Hg2BeF4 (space group P2/c) was studied in hybrid DFT (HSE06), where its theoretical minimum vertical gap between the valence and conduction bands equals 3.39 eV and its theoretical E$_{g}$ (with SOC) equals 2.94 eV. Within hybrid DFT (HSE06), defect chalcopyrite ZnIn$_{2}$Te$_{4}$ is found to have a theoretical minimum vertical gap between the valence and conduction bands of 1.73 eV. When ZnIn2Te4 (I-4) is measured, the smallest direct gap is 1.87 eV (reflectivity). γ-Y2Si2O7 (space group P21/c) was studied in hybrid DFT (HSE06), where its theoretical minimum vertical gap between the valence and conduction bands equals 6.80 eV. Within hybrid DFT (HSE06), Ag$_{2}$Au$_{4}$Ga$_{3}$Al$_{3}$O$_{12}$ (space group Pc, #7) is found to have a theoretical minimum vertical gap between the valence and conduction bands of 2.56 eV, a theoretical E$_{g}$ (with SOC) of 2.25 eV, a theoretical density of 7.30 g/cm^3 and an energy above the convex hull of competing phases of 171 meV atom⁻¹. Within hybrid DFT (HSE06), Ge$_{3}$Se$_{5}$F$_{2}$ (space group P$\bar{1}$, #2) is found to have a theoretical minimum vertical gap between the valence and conduction bands of 2.32 eV. Within hybrid DFT (HSE06), LiMg$_{2}$Hg$_{2}$AlS$_{6}$ (space group P1, #1) is found to have a theoretical minimum vertical gap between the valence and conduction bands of 2.69 eV. ordered Ba$_{0.75}$Ca$_{0.25}$F$_{2}$ (space group I4/mmm, #139) was studied in hybrid DFT (HSE06), where its theoretical minimum vertical gap between the valence and conduction bands equals 8.73 eV. Within hybrid DFT (HSE06), LiCdSiO$_{3}$(OH) (space group P2$_{1}$, #4) is found to have a theoretical minimum vertical gap between the valence and conduction bands of 5.12 eV. Within hybrid DFT (HSE06), SrHgTe$_{2}$ (space group P3m1, #156) is found to have a theoretical minimum vertical gap between the valence and conduction bands of 0.58 eV and a theoretical E$_{g}$ (with SOC) of 0.29 eV. ordered In$_{0.2}$Al$_{0.8}$As (space group P2$_{1}$, #4) was studied in hybrid DFT (HSE06), where its theoretical minimum vertical gap between the valence and conduction bands equals 2.26 eV and its theoretical E$_{g}$ (with SOC) equals 2.12 eV. Within hybrid DFT (HSE06), ZnSeO3 (space group Pnma) is found to have a theoretical minimum vertical gap between the valence and conduction bands of 5.36 eV, a theoretical E$_{g}$ (with SOC) of 5.14 eV, a theoretical density of 5.51 g/cm^3 and an energy above the convex hull of competing phases of 71 meV atom⁻¹. Experimentally, ZnSeO3 (β) has a density of 4.71 g/cm³. Bi2(TeO3)2IBr (space group P21/c) was studied in hybrid DFT (HSE06), where its theoretical minimum vertical gap between the valence and conduction bands equals 3.50 eV, its theoretical E$_{g}$ (with SOC) equals 2.97 eV, its theoretical density equals 6.19 g/cm^3 and its energy above the convex hull of competing phases equals 4 meV atom⁻¹. Be$_{4}$PoSe$_{3}$ (space group Pmm2, #25) was studied in hybrid DFT (HSE06), where its theoretical minimum vertical gap between the valence and conduction bands equals 2.08 eV and its theoretical E$_{g}$ (with SOC) equals 1.65 eV. Within DFT (r2SCAN), Sr$_{3}$Cd$_{3}$Si$_{4}$O$_{14}$ (space group P1, #1) is found to have a theoretical minimum vertical gap between the valence and conduction bands of 3.65 eV. Within DFT (r2SCAN), SrPdSe (space group Cmcm, #63) is found to have a theoretical minimum vertical gap between the valence and conduction bands of 0.61 eV. Within hybrid DFT (HSE06), Al$_{4}$Cr$_{10}$O$_{21}$ (space group R3, #146) is found to have a theoretical minimum vertical gap between the valence and conduction bands of 4.79 eV, a theoretical density of 4.92 g/cm^3 and an energy above the convex hull of competing phases of 12 meV atom⁻¹. AlSb (space group F-43m) was studied in hybrid DFT (HSE06), where its theoretical minimum vertical gap between the valence and conduction bands equals 2.25 eV, its theoretical E$_{g}$ (with SOC) equals 1.55 eV, its theoretical density equals 4.20 g/cm^3 and its energy above the convex hull of competing phases equals -289 meV atom⁻¹. When it is measured, the smallest direct gap is 2.22 eV (300 K, optical), the band gap is 1.58 eV (zincblende, 300 K) and the density is 4.26 g/cm³ (cubic, 298 K). YIn$_{3}$Se$_{6}$ (space group R3, #146) was studied in r2SCAN+rVV10, where its theoretical minimum vertical gap between the valence and conduction bands equals 0.97 eV. Within hybrid DFT (HSE06), BaCeO$_{3}$ (space group Imma, #74) is found to have a theoretical minimum vertical gap between the valence and conduction bands of 4.12 eV. Experimentally, BaCeO3 (perovskite, Pnma) has a band gap of 3.2 eV. Within hybrid DFT (HSE06), Ca$_{4}$Nb$_{2}$O$_{9}$ (space group P2$_{1}$/c, #14) is found to have a theoretical minimum vertical gap between the valence and conduction bands of 4.99 eV. La$_{2}$Bi$_{4}$Al$_{3}$Ir$_{3}$O$_{18}$ (space group P$\bar{3}$, #147) was studied in hybrid DFT (HSE06), where its theoretical minimum vertical gap between the valence and conduction bands equals 2.94 eV and its theoretical E$_{g}$ (with SOC) equals 2.13 eV. Within hybrid DFT (HSE06), CuScTiSe$_{2}$S$_{2}$ (space group P4$_{1}$22, #91) is found to have a theoretical minimum vertical gap between the valence and conduction bands of 0.56 eV and a theoretical E$_{g}$ (with SOC) of 0.48 eV. Be$_{2}$GeTe$_{4}$ (space group I$\bar{4}$, #82) was studied in hybrid DFT (HSE06), where its theoretical minimum vertical gap between the valence and conduction bands equals 1.16 eV and its theoretical E$_{g}$ (with SOC) equals 0.18 eV. Within hybrid DFT (HSE06), CsCuHfS$_{3}$ (space group Cmcm, #63) is found to have a theoretical minimum vertical gap between the valence and conduction bands of 1.67 eV and a theoretical E$_{g}$ (with SOC) of 1.67 eV. As measured, CsCuHfS3 (Cmcm) has a band gap of 1.7 eV (powder, diffuse reflectance). Cu3AsS4 (space group Pmn21) was studied in hybrid DFT (HSE06), where its theoretical minimum vertical gap between the valence and conduction bands equals 0.94 eV and its theoretical E$_{g}$ (with SOC) equals 0.94 eV. In experiments on it, the smallest direct gap is 1.44 eV (optical and photocurrent spectra) and the band gap is 1.24 eV. K$_{2}$LuHfO$_{3}$N (space group Pmn2$_{1}$, #31) was studied in hybrid DFT (HSE06), where its theoretical minimum vertical gap between the valence and conduction bands equals 4.47 eV. Within hybrid DFT (HSE06), MoO$_{3}$ (space group P2$_{1}$2$_{1}$2$_{1}$, #19) is found to have a theoretical minimum vertical gap between the valence and conduction bands of 3.16 eV. In experiments on MoO3 (orthorhombic alpha-MoO3, Pnma), the smallest direct gap is 3.2 eV (nanostructure, diffuse reflectance spectroscopy). Within hybrid DFT (HSE06), Cu$_{6}$GeSi$_{2}$S$_{9}$ (space group P1, #1) is found to have a theoretical minimum vertical gap between the valence and conduction bands of 1.61 eV and a theoretical E$_{g}$ (with SOC) of 1.60 eV. CdInPTe (space group R3m, #160) was studied in hybrid DFT (HSE06), where its theoretical minimum vertical gap between the valence and conduction bands equals 0.59 eV and its theoretical E$_{g}$ (with SOC) equals 0.32 eV. SO$_{3}$ (space group I$\bar{4}$2d, #122) was studied in hybrid DFT (HSE06), where its theoretical minimum vertical gap between the valence and conduction bands equals 7.68 eV. Within hybrid DFT (HSE06), Na$_{2}$GeTeO$_{6}$ (space group R3, #146) is found to have a theoretical minimum vertical gap between the valence and conduction bands of 5.08 eV and a theoretical E$_{g}$ (with SOC) of 4.94 eV. KTlSO4 (space group Pnma) was studied in DFT-PBEsol, where its theoretical minimum vertical gap between the valence and conduction bands equals 4.75 eV.